Compound  Symmetry  System  Theory  Remark  Result  lab value
trigonal Sn₆STe₅  P3̄m1  ε_biax = -3% in the (101̄0) plane  DFT (r2SCAN)  without LO-TO splitting  highest phonon wavenumber at q = 0 (without LO–TO splitting) 191 1/cm  -
orthorhombic Sn₃Si₆C  Imm2  at a pressure of 4 GPa  HSE03  -  volume 20.8 A^3/atom  -
hexagonal MgCdZnTe₃ (magnesium cadmium zinc telluride)  P6₃mc  -  DFT (r2SCAN)  -  a-axis length 4.500 Å; lattice parameter c 22.27 Å; mass density 4.975 g/cm3; average nearest-neighbour interatomic distance 2.730 Å  -
MgSc4Zr  P4/mmm  -  DFT (r2SCAN)  -  a-axis length 3.243 Å; lattice parameter c 13.74 Å; mass density 3.395 g/cm3; average nearest-neighbour interatomic distance 3.206 Å; average distance d_avg from Mg to the 12 nearest atoms 3.220 Å  -
tetragonal Ir-Ni compound Ir₅Ni  P4/mmm  ε_biax = -1% in the (110) plane  SevenNet-0 (machine-learned potential)  -  strain energy 1.966 meV atom⁻¹; mean in-plane stress σ∥ (positive = tensile) -2.309 GPa  -
hexagonal NaKTe (sodium potassium telluride)  P6̄2m  -  DFT (LDA)  doubtful: it includes the strain energy of another functional's geometry  heat of formation -0.92 eV/atom  -
scheelite-type ZrGeO₄  -  ε_biax = +4.5% in the (001) plane  DFT (r2SCAN)  -  strain perpendicular to the (001) plane -3.639 %  -
rhombohedral MgSiS₃  R3̄  -  PBEsol+D3(BJ)  -  volume 17.0 A^3/atom  -
MgLu2CoO6  R-3  -  r²SCAN+rVV10  -  volume 10.3 A^3/atom  -
cubic Ca-Hf-Ir-Al compound CaHfIrAl  F4̄3m  -  DFT (LDA)  -  me* 0.85 m_e  -
rhombohedral Ba-Ni-Cu compound BaNiCu₂  R3̄m  -  DFT (r2SCAN)  -  ρλ figure of merit for basal-plane transport 10.89 10⁻¹⁶ Ω m²; c-axis resistivity–mean free path product 29.33 10⁻¹⁶ Ω m²  -
rhombohedral ordered Cd₀.₅Zn₀.₅Se₀.₅Te₀.₅  R3m  -  PET-OMAD-S (machine-learned potential)  -  heat of formation -0.50 eV/atom  -
tetragonal Ba-Hg compound Ba₄Hg  I4/m  -  PET-OMat-S (machine-learned potential)  -  Voigt–Reuss–Hill shear modulus 6.08 GPa; isotropic Young's modulus in the Voigt–Reuss–Hill (VRH) scheme 15.38 GPa; elastic stiffness c11 15.97 GPa; elastic stiffness c12 9.75 GPa; elastic stiffness c13 5.32 GPa; elastic stiffness c33 26.21 GPa  -
Hf2GaC  R-3m  -  mBEEF  -  electronic density of states near the Fermi level (within about 0.2 eV) 0.251 states/eV per atom; mean magnitude of the group velocity on the Fermi surface 6.559 10⁵ m/s; total-energy difference E − E_P63/mmc 14.73 meV atom⁻¹  -
monoclinic ordered BeZnTe₀.₅Se₁.₅  Pm  ε_biax = +2% in the (100) plane  DFT (r2SCAN)  -  volume 21.9 A^3/atom  -
Pb3MgSe2Te2  R3m  -  B3LYP  -  calculated minimum direct band gap 1.505 eV  -
tetragonal La₂Zr₂O₅S₂  I4/mmm  at a pressure of 6 GPa  DFT (r2SCAN)  without LO-TO splitting  highest phonon wavenumber at q = 0 (without LO–TO splitting) 881 1/cm  -
trigonal NaInSe₂ (sodium indium selenide)  P3̄m1  -  DFT (r2SCAN)  -  heat of formation -1.00 eV/atom  -
FeCoPt2Ni4  C222  -  HISS  -  electronic density of states near the Fermi level (within about 0.4 eV) 0.271 states/eV per atom; spin polarisation of the electronic states near the Fermi level -29.24 %; largest local spin magnetic moment μ_spin 3.551 Bohr magnetons; E_mix (ref. CoPtNi₂ and FePtNi₂, both I4̄m2) -9.734 meV atom⁻¹  -
hexagonal Sc₃GaC (scandium gallium carbide)  P6₃/mmc  -  HSE12s  -  calculated Eg 0.00 eV  -
tetragonal Y₂ZrC₃ (yttrium zirconium carbide)  I4/mmm  -  DFT-PBEsol  -  heat of formation -0.29 eV/atom  -
tetragonal BaSc₂As₂ (barium scandium arsenide)  I4/mmm  -  hybrid DFT (HSE06)  -  lowest optical phonon frequency at Γ (imaginary shown as negative) 55.47 1/cm  -
trigonal In₅GaSe₃S₃  P3m1  ε_biax = +0.75% in the (0001) plane  PET-OMAD-S+D3(BJ) (machine-learned potential)  -  volume 25.4 A^3/atom  -
TiTa3  C2/m  -  DFT (LDA)  -  electronic density of states near the Fermi level (within about 0.4 eV) 1.499 states/eV per atom  -
tetragonal Ca-Cd-Ag compound CaCd₂Ag₂  I4/mmm  cell parameters taken from CaAu₂Ag₂  HSEsol+SOC  -  calculated Eg 0.00 eV  -
monoclinic ordered InSbTe₀.₅S₁.₅Se  Pm  -  r²SCAN+D3(BJ)  -  mass density 5.016 g/cm3; average nearest-neighbour interatomic distance 2.547 Å; a-axis length 6.395 Å; cell parameter along the b axis 5.627 Å; lattice parameter c 7.971 Å; lattice angle β of the conventional cell 99.38 degrees  -
tetragonal Zr-Ti-Pd compound ZrTiPd  P4/nmm  -  DFT-PBEsol  -  heat of formation -0.46 eV/atom  -
monoclinic Mn-Fe-Pt-Ni compound MnFePt₂Ni₈  C2/m  -  DFT (LDA)  -  magnetization M 0.96 Bohr magnetons per atom  -
hexagonal BaSi₂ (barium silicide)  P6/mmm  +1% [112̄0] uniaxial strain  DFT (r2SCAN)  -  a-axis length 4.105 Å; lattice parameter c 5.112 Å; mass density 4.269 g/cm3; average nearest-neighbour interatomic distance 2.744 Å; shortest Si–neighbor distance in the first coordination shell 2.380 Å; largest Si–ligand distance in the first coordination shell 2.381 Å  unstrained BaSi2 (P6/mmm): a = 4.39, c = 4.83 Å (diffraction); unstrained BaSi2 (orthorhombic BaSi2 type, Pnma): density = 3.54 g/cm³
cubic MgMo₂O₄ (magnesium molybdenum oxide)  Fd3̄m  at a pressure of 3 GPa  BLYP  -  volume 11.5 A^3/atom  -
trigonal Sc-Ru-Rh compound Sc₃RuRh₂  P3̄m1  -  optB88-vdW  doubtful: it includes the strain energy of another functional's geometry  heat of formation -0.96 eV/atom  -
tetragonal Li₂PbGeS₄  I4̄2m  -  DSH  -  calculated Eg 3.33 eV  band gap = 2.41 eV